GdInO₃ (space group P3̄m1), 2/2 superlattice | SevenNet-l3i5 (machine-learned potential) | mean atomic volume 13.6 Å^3/atom [lab value: GdInO3 (P63cm): volume 14.27 Å³/atom (273 K, diffraction)]
B2 CoGa | PBEsol+DMFT | largest screened d-shell local moment in the paramagnetic phase 0.204 Bohr magnetons | max. d-shell μ_inst 1.368 Bohr magnetons | mass enhancement m*/m 1.494
Ta₄Nb₂Mo₃W₃ (space group R3̄m), 2/2 superlattice | r2SCAN meta-GGA | density ρ 13.85 g cm⁻³ | mean distance to the closest neighbouring atom 2.784 Å | cell parameter a 5.269 Å | c 52.33 Å | average bond length from Mo to its 6 closest atoms 2.637 Å | average bond length from W to its 6 closest atoms 2.648 Å
LiAuP₂ (space group Cc) | MACE-MPA-0 (machine-learned potential) | mean atomic volume 18.2 Å^3/atom
Zr₆Ge₂N (space group P3̄1m) | DFT-LDA | mean density of states in a window of roughly ±0.4 eV centred on E_F 0.892 states/eV per atom
BaAgSb (space group P6₃/mmc) | DFT (PBEsol) | mean atomic volume 30.3 Å^3/atom [lab value: volume 30.99 Å³/atom (diffraction)]
CoPdGe₂ (space group P2₁/c), 2/2 superlattice | r2SCAN meta-GGA | formation enthalpy -0.26 eV per atom
ordered Sr₁.₅Ca₁.₅Zn (space group Pmma), 2/2 superlattice | DFT-LDA | computed E_g 0.00 eV
hcp In (space group P6₃/mmc) | HSE06 hybrid DFT | computed E_g 0.00 eV [lab value: In (I4/mmm): band gap 0 eV (a metal, no gap)]
ordered ZrMo₀.₅W₀.₅Se₄ (space group Pm), 1/1 superlattice | DFT-LDA | mean density of states in a window of roughly ±0.4 eV centred on E_F 0.586 states/eV per atom
Au4CuIn (space group Cmmm) | DFT (PBEsol) | mean density of states in a window of roughly ±0.4 eV centred on E_F 0.286 states/eV per atom | maximum zone-centre phonon frequency ω_max of the modelled cell 172.4 cm⁻¹
PtMg₃ (space group Pm3̄m) | HSE06 hybrid DFT | mean atomic volume 17.8 Å^3/atom [lab value: PtMg3 (P63/mmc): volume 18.87 Å³/atom (diffraction)]
Mg₂PdCu₃ (space group R3̄m) | DFT (PBEsol) | mean atomic volume 14.6 Å^3/atom
ordered TiPdSi₀.₅Ge₀.₅ (space group P2₁/m), 2/2 superlattice | optB88-vdW (remark: doubtful: it includes the strain energy of another functional's geometry) | formation enthalpy -0.69 eV per atom
LiLaCu₂P₂ (space group P3̄m1) | DFT (PBEsol) | mean atomic volume 15.6 Å^3/atom
Ag5Pd5Sn2 (space group Pmmm), 1 + 1 superlattice | r2SCAN meta-GGA | average bond length from Ag to its 12 closest atoms 2.877 Å
LaV₂Si₂C (space group P4/mmm) | WC | mean density of states in a window of roughly ±0.4 eV centred on E_F 0.662 states/eV per atom
HfZrAl₃ (space group C2), 4/4 superlattice | BEEF-vdW | computed E_g 0.00 eV
GdAl₂ (space group P6/mmm) | r2SCAN+SOC | mean density of states in a window of roughly ±0.4 eV centred on E_F 0.410 states/eV per atom | maximum local spin moment 6.869 Bohr magnetons | maximum absolute local orbital moment 0.019 Bohr magnetons
Ga6N3P2As (space group Pm) | r2SCAN meta-GGA | computed E_g 0.00 eV
Mg₄Y₆AlZn (space group P2/m), 1/1 superlattice | WC (remark: doubtful: it includes the strain energy of another functional's geometry) | formation enthalpy -0.19 eV per atom
NaAgCdSe2 (space group P3m1) | DFT (PBEsol) | c44 8.99 GPa | Poisson's ratio (Hill) 0.329 | longitudinal sound velocity v_l (polycrystalline) 2.998 km/s | S-wave velocity of the polycrystalline material 1.515 km/s | Debye temperature Θ_D from the average sound velocity 176.6 K
ordered Ta₀.₅Nb₀.₅S₂ (space group R3m), 2/2 superlattice | DFT-LDA | mean density of states in a window of roughly ±0.4 eV centred on E_F 0.527 states/eV per atom
Al (space group Cmcm) | r2SCAN meta-GGA | mean density of states in a window of roughly ±0.4 eV centred on E_F 0.387 states/eV per atom
Sr₃NBi (space group P6₃/mmc) | r2SCAN meta-GGA | mean atomic volume 29.7 Å^3/atom
GeSe₂ (space group I4̄2d) | PET-MAD-S 1.6 (machine-learned potential) | G_VRH 14.30 GPa | Young's modulus (Voigt–Reuss–Hill average) 35.05 GPa | c11 37.60 GPa | c12 2.66 GPa | c13 20.58 GPa | c33 38.90 GPa [lab value: GeSe2 (amorphous): shear modulus 11 GPa, Young's modulus 27.5 GPa]
MgZnSbN₃ (space group Cm), 1/1 superlattice | PET-OMat-S (machine-learned potential) | G_VRH 61.38 GPa | Young's modulus (Voigt–Reuss–Hill average) 156.7 GPa | maximum zone-centre phonon frequency ω_max of the modelled cell 705.0 cm⁻¹ | Poisson's ratio (Hill) 0.276 | longitudinal sound velocity v_l (polycrystalline) 6.219 km/s | S-wave velocity of the polycrystalline material 3.458 km/s
HfZrN (space group P2/m) | r2SCAN+SOC | mean density of states in a window of roughly ±0.4 eV centred on E_F 0.629 states/eV per atom
β-Cu₃Ti | HISS | mean density of states in a window of roughly ±0.4 eV centred on E_F 0.447 states/eV per atom
hexagonal Ni₃Sn | DFT (PBEsol) | mean atomic volume 12.4 Å^3/atom [lab value: volume 12.89 Å³/atom (diffraction)]
ordered CoAl₀.₅Ga₀.₅Ge (space group P2₁/c), 2/2 superlattice | BEEF-vdW | mean density of states in a window of roughly ±0.4 eV centred on E_F 0.608 states/eV per atom
YbPdPtPb (space group P4/mmm), 3/3 superlattice | DFT (PBEsol) (remark: doubtful: two programs disagree under PBEsol) | mean density of states in a window of roughly ±0.4 eV centred on E_F 0.493 states/eV per atom